Q: What does r2SCAN give for a (111) film of CuNi3 (ca. 8 Å thick, outermost copper exchanged for platinum) (remark: doubtful)?
A: The vacuum work function is 5.1 eV.

Task: estimate the r2SCAN result for the monoclinic TiVSi4 (010) surface (P21/m) (t_film = 5.3 Å).
Answer: vacuum work function 4.6 eV

Q: What does PBE give for the hcp Ag (0001) surface (P63/mmc) (t_film = 7.2 Å)?
A: The vacuum work function is 4.5 eV.
Experimentally, Ag (phase not stated) has a work function of 4.26 eV (relatively uncertain, photoemission).

Task: estimate the PBE result for the monoclinic TiW2 (100) surface (C2/m) (t_film = 11.8 Å).
Answer: vacuum work function 3.7 eV

Task: estimate the LDA result for the (001) surface of monoclinic CoSb2 (P21/c) (11.5 Å film) (remark: doubtful).
Answer: vacuum work function 4.6 eV

Q: What does SCAN give for a sheet of trigonal VSSe (P3m1) (3-layer-thick film)?
A: The vacuum work function is 5.0 eV.

Q: What does r2SCAN give for the cubic AgPdAl2 (110) surface (Fm-3m) (t_film = 8.9 Å)?
A: The vacuum work function is 4.6 eV.

Task: estimate the PBEsol result for the (001) surface of Co2P (Pnma) (6.5 Å film).
Answer: vacuum work function 4.9 eV

Q: What does PBE give for the B1 HfN (001) surface (t_film = 20.4 Å)?
A: The vacuum work function is 2.2 eV.
In the lab, HfN (Fm-3m) shows a work function of 3.7 eV.

Task: estimate the PBEsol result for the tetragonal Ni2MnGa (100) surface (I4/mmm) (t_film = 7.5 Å).
Answer: vacuum work function 4.6 eV

Q: What does PBE give for the MnP-type IrSi (001) surface (t_film = 12.5 Å)?
A: The vacuum work function is 4.7 eV.
Measurements on IrSi (Pnma) find a work function of 5.08 eV (photoemission in UHV).

Task: estimate the PBEsol result for a (010) film of InPb (roughly 10 Å in thickness, a {110} face of the cubic parent, outermost indium substituted with magnesium).
Answer: vacuum work function 3.7 eV

Task: estimate the r2SCAN+D3(BJ) result for the (110) surface of beta-brass (CuZn) (Pm-3m) (t_film = 12.5 Å).
Answer: vacuum work function 4.7 eV

Q: What does LDA give for the tetragonal TiNbO4 (100) surface (I-4m2) (t_film = 5.9 Å)?
A: The vacuum work function is 3.8 eV.

Q: What does revPBE give for the (001) surface of Mn2AlSb (P21) (9.9 Å film)?
A: The vacuum work function is 3.8 eV.

Q: What does r2SCAN give for the face-centered cubic Zr (001) surface (t_film = 6.7 Å)?
A: The vacuum work function is 3.8 eV.
When Zr (P63/mmc) is measured, the work function is 4.05 eV (photoelectric measurement).

Task: estimate the PBE+D3(BJ) result for a sheet of TiSnSe4 (P2/m) (1 layer).
Answer: vacuum work function 5.6 eV

Task: estimate the PBE0 result for the monoclinic W2MoSiGe5 (001) surface (C2) (t_film = 6.7 Å).
Answer: vacuum work function 4.3 eV

Q: What does PBE+D3(BJ) give for a sheet of hexagonal MoPI (P63mc) (2-layer-thick film) (remark: doubtful)?
A: The vacuum work function is 5.2 eV.

Task: estimate the PBEsol result for the tetragonal WMoGeSi3 (110) surface (P4mm) (t_film = 4.6 Å).
Answer: vacuum work function 4.6 eV

Q: What does PW91 give for the fcc In (001) surface (t_film = 12.0 Å)?
A: The vacuum work function is 4.0 eV.
Experiment gives In (I4/mmm) a work function of 4.12 eV.

Task: estimate the PBEsol result for a (010) film of TiSi (ca. 8 Å thick, outermost titanium exchanged for hafnium).
Answer: vacuum work function 3.6 eV

Task: estimate the PBE+U result for a (101) film of CuO (ca. 8 Å thick, outermost oxygen exchanged for selenium) (remark: doubtful).
Answer: vacuum work function 5.1 eV

Q: What does PBE give for the (100) surface of VO2(R) (t_film = 4.5 Å)?
A: The vacuum work function is 5.5 eV.
Experimentally, VO2 (P21/c) has a work function of 4.81 eV.

Task: estimate the optB88-vdW result for the hexagonal MoSiC2 (11-20) surface (P63mc) (t_film = 7.8 Å).
Answer: vacuum work function 4.9 eV

Q: What does LDA give for the hexagonal VBC (11-20) surface (P-6m2) (t_film = 4.1 Å)?
A: The vacuum work function is 5.5 eV.

Q: What does LDA give for the cubic PtNiSi (110) surface (F-43m) (t_film = 9.7 Å)?
A: The vacuum work function is 5.2 eV.

Q: What does PBE give for the (11-20) surface of PtCuAl4 (R-3m) (8.2 Å film)?
A: The vacuum work function is 4.3 eV.

Task: estimate the r2SCAN+rVV10+SOC result for the trigonal AuCuSn2 (10-10) surface (P-3m1) (t_film = 14.7 Å).
Answer: vacuum work function 4.5 eV

Q: What does PBEsol give for the (11-20) surface of Sc2TaNbN4 (P-6m2) (4.6 Å film)?
A: The vacuum work function is 2.9 eV.

Task: estimate the PBE result for the tetragonal SrAuSi3 (100) surface (I4mm) (t_film = 6.7 Å).
Answer: vacuum work function 3.9 eV

Q: What does r2SCAN+rVV10 give for the rock-salt ScS (110) surface (t_film = 3.6 Å)?
A: The vacuum work function is 3.0 eV.